WSSe, sheet, two layers, turned 180°, Se over a hollow; PET-OMat-S+D3(BJ) (machine-learned potential); bilayer binding energy: 0.514 J m-2
ordered CoPdSi1.5Ge0.5 [Pm, No. 6]; WC; average DOS within approximately ±0.4 eV of the Fermi level: 0.383 states/eV per atom
MnFe3Pt2Co2 [Amm2]; LDA; theoretical band-gap energy: 0.00 eV
VCoCuAl [P4mm, No. 99]; r²SCAN; magnetic moment per atom: 0.43 μB per atom
zinc indium sulfide, freestanding sheet, 2L, θ = 0°, S aligned over a deeper S atom; PBE+D3(BJ) (remark: doubtful); electron work function: 6.82 eV
zirconium carbosulfide MAX phase; PBEsol; volume per atom: 15.0 A^3/atom [experiment: volume 15.12 Å³/atom (diffraction)]
Th2P2SeS [P21/m], 2 + 2 superlattice; r²SCAN; theoretical band-gap energy: 0.00 eV
thallium lead iodide [Cmcm, No. 63]; LDA; conduction-band effective mass: 0.29 m_e
InAlGaN3 [Pmm2, No. 25], superlattice, 2/2 stacking; PBEsol+D3(BJ); conduction-band effective mass: 0.14 m_e
Ru2RhNiAl4 [Pmm2, No. 25]; PET-OMat-S (machine-learned potential); arithmetic mean of the Voigt and Reuss shear moduli: 108.0 GPa; E_VRH: 271.0 GPa; ν_VRH: 0.255; longitudinal acoustic velocity (polycrystalline average): 6.648 km/s; transverse wave speed c_T in a polycrystalline solid: 3.814 km/s; Debye temperature (elastic): 533.9 K
Co2NiPdSi3Ge [Pm, No. 6], superlattice, 2/2 stacking; PBE; crystallographic density D_x: 6.999 g cm⁻³; ⟨d_NN⟩: 2.320 Å; length of lattice vector a: 5.352 Å; cell length b: 3.259 Å; unit-cell parameter c: 11.97 Å; lattice parameter β (conventional cell): 90.03 degrees
ordered Zr0.5Ti0.5NbSi2 [Pmmm, No. 47], superlattice, 1/1 stacking; PBE; ΔE_f: -0.44 eV per atom
silver oxide [Fm-3m, No. 225]; r²SCAN; ΔE_f: 0.08 eV per atom [experiment: Ag2O (Pn-3m): formation enthalpy -31.05 kJ/mol (298.15 K)]
stishovite (silica) [P42/mnm, No. 136]; HSE06@PBE; theoretical band-gap energy: 7.15 eV [experiment: optical gap 8.75 eV (single crystal, 290 K, optical absorption threshold)]
Bi2SeTe2, freestanding sheet, bilayer, 0° twist, Te atop Te; MS2; theoretical band-gap energy: 0.59 eV
ordered Hf0.5Ti0.5NbN2 [P2/m, No. 10]; PBE; ΔE_f: -1.47 eV per atom
MoSTe, sheet, two layers, parallel, Te over a hollow; PBE+D3(BJ); bilayer binding energy: 0.596 J m-2
VNbAsP [Imm2, No. 44]; PBE; volume per atom: 15.7 A^3/atom
Zn3Cd3S2Se2Te2 [Pm], 1 + 1 superlattice; PET-OMat-S (machine-learned potential); volume per atom: 27.3 A^3/atom
Fe2Ni2Co [P4/m, No. 83], superlattice, 1/1 stacking; MEAM (force field); arithmetic mean of the Voigt and Reuss shear moduli: 77.55 GPa; E_VRH: 205.4 GPa; ν_VRH: 0.324; longitudinal acoustic velocity (polycrystalline average): 5.957 km/s; transverse wave speed c_T in a polycrystalline solid: 3.037 km/s; Debye temperature (elastic): 450.5 K
TiTaMo [Imma, No. 74]; PBE (remark: doubtful: it includes the strain energy of another functional's geometry); ΔE_f: -0.05 eV per atom
Pd2NiPtGe4 [Pm, No. 6], superlattice, 2/2 stacking; PBEsol; ΔE_f: -0.47 eV per atom
vanadium ditelluride, freestanding sheet, bilayer, one layer rotated by 180°, Te over deeper-lying Te; PBE+D3(BJ); theoretical band-gap energy: 0.00 eV
Zr2PdPtSi4 [Pm], 2 + 2 superlattice; PBEsol; mean Pt–neighbor distance (7 nearest neighbors): 2.558 Å; mean Pd–neighbor distance (7 nearest neighbors): 2.573 Å